cubic strontium chromium iron oxide SrCr3Fe4O12 in Im-3, no. 204 by r²SCAN -> maximum site-projected spin moment 3.960 μB
cubic titanium bromide TiBr2 in Fm-3m, no. 225 by r²SCAN -> Debye temperature from elastic wave velocities 226.9 K
trigonal In3P2Sb in P3m1, no. 156 by PET-OMAD-S (machine-learned potential) (remark: without LO-TO splitting) -> top zone-centre optical mode 310 cm-1; vs experimental value: In3P2Sb (alloy, F-43m): highest zone-centre phonon 295 cm⁻¹ (film, room-temperature Raman scattering)
tetragonal SnGe2S3 in I4/mmm, no. 139 by GGA-PBE -> cell length a 3.954 Å, c-axis lattice parameter 16.83 Å, density 4.545 g cm⁻³, mean distance to the closest neighbouring atom 2.646 Å